DFT results

- Ba2AlNbO6 (space group Fm-3m), under uniaxial strain of -2.4% in the [111] direction: r²SCAN (remark: without LO-TO splitting) top zone-centre optical mode 776 cm^-1
- CsLiH4N2 (space group Pm): PET-OMAD-S (machine-learned potential) (remark: without LO-TO splitting) top zone-centre optical mode 3410 cm^-1
- MgIn2GeN4 (space group I-42m): HSE06 (remark: without LO-TO splitting) top zone-centre optical mode 713 cm^-1
- ordered Ga0.75Al0.25N (space group R3m), under uniaxial strain of +1.6% in the [11-20] direction: PBEsol (remark: without LO-TO splitting) top zone-centre optical mode 759 cm^-1
- ordered GaP0.125As0.875 (space group R3m): r²SCAN (remark: without LO-TO splitting) top zone-centre optical mode 367 cm^-1
- Co4Zn (space group I4/m), at 16 GPa: r²SCAN (remark: without LO-TO splitting) top zone-centre optical mode 308 cm^-1
- ordered In0.5Ga0.5Se (space group I4/mcm), cell parameters taken from InGaTe2: PET-OMAD-S (machine-learned potential) (remark: without LO-TO splitting) top zone-centre optical mode 244 cm^-1
- Mo2BP (space group P6_3/mmc): HSE06 (remark: without LO-TO splitting) top zone-centre optical mode 636 cm^-1
- NiAu (space group P4/nmm): PBEsol (remark: without LO-TO splitting) top zone-centre optical mode 241 cm^-1
- Nb2NiSi2 (space group P4/mbm): PBEsol (remark: without LO-TO splitting) top zone-centre optical mode 514 cm^-1
- Se2F (space group C2/m): PET-MAD-S 1.6+D3(BJ) (machine-learned potential) (remark: without LO-TO splitting) top zone-centre optical mode 324 cm^-1
- CrAu8 (space group I4/mmm): r²SCAN (remark: without LO-TO splitting) top zone-centre optical mode 176 cm^-1
- CdHg2Zn2Se5 (space group I-4m2), +1% biaxial strain in the (001) plane: Stillinger-Weber (force field) (remark: without LO-TO splitting) top zone-centre optical mode 316 cm^-1
- Nb3Au2 (space group I4/mmm), +2.4% (001) biaxial strain, out-of-plane dimension fixed: MACE-MPA-0 (machine-learned potential) (remark: without LO-TO splitting) top zone-centre optical mode 173 cm^-1
- PbSi5 (space group C2/m), +1.2% biaxial strain in the (001) plane: PBEsol (remark: without LO-TO splitting) top zone-centre optical mode 483 cm^-1
- PtB (space group P-3m1): PET-OMAD-S (machine-learned potential) (remark: without LO-TO splitting) top zone-centre optical mode 635 cm^-1
- AuCu4 (space group I4/m): PET-OMAD-S (machine-learned potential) (remark: without LO-TO splitting) top zone-centre optical mode 210 cm^-1
- BaSrAlGe (space group Amm2): PET-OMat-S (machine-learned potential) (remark: without LO-TO splitting) top zone-centre optical mode 247 cm^-1
- CaMgPd2Si2 (space group P-3m1): GAM (remark: without LO-TO splitting) top zone-centre optical mode 329 cm^-1
- WSi (space group P2_13), cell parameters taken from CrSi: r²SCAN (remark: without LO-TO splitting) top zone-centre optical mode 585 cm^-1
- V3N (space group P6322), on the lattice of W3N: r²SCAN (remark: without LO-TO splitting) top zone-centre optical mode 566 cm^-1
- Nb2Ni (space group I4/mcm): PET-OMat-S (machine-learned potential) (remark: without LO-TO splitting) top zone-centre optical mode 319 cm^-1
- TaPd5 (space group Cmmm), +1.6% isotropic strain within the (010) plane: MACE-MPA-0 (machine-learned potential) (remark: without LO-TO splitting) top zone-centre optical mode 196 cm^-1
- VPd2Ag (space group P4/mmm): r²SCAN (remark: without LO-TO splitting) top zone-centre optical mode 272 cm^-1
- MgRuPb2O6 (space group C2/m): PBEsol (remark: without LO-TO splitting) top zone-centre optical mode 696 cm^-1
- LaHTe2 (space group P2_1/m): PBEsol (remark: without LO-TO splitting) top zone-centre optical mode 1983 cm^-1
- TaP (space group Cmcm): HSE06 (remark: without LO-TO splitting) top zone-centre optical mode 432 cm^-1 [measured: TaP (I41md): highest zone-centre phonon = 411 cm⁻¹ (single crystal, Raman at room temperature)]
- Na2LaO6I (space group R-3), +1% isotropic strain within the (11-20) plane: r²SCAN (remark: without LO-TO splitting) top zone-centre optical mode 745 cm^-1
- Zn4Sb2IBr (space group I-4): r²SCAN (remark: without LO-TO splitting) top zone-centre optical mode 243 cm^-1
- PtNi2Si4 (space group R-3m): r²SCAN (remark: without LO-TO splitting) top zone-centre optical mode 386 cm^-1
- LaAlO3 (space group R-3): PBEsol (remark: without LO-TO splitting) top zone-centre optical mode 654 cm^-1
- La2NiZnC (space group P4/mmm): HSE06 (remark: without LO-TO splitting) top zone-centre optical mode 737 cm^-1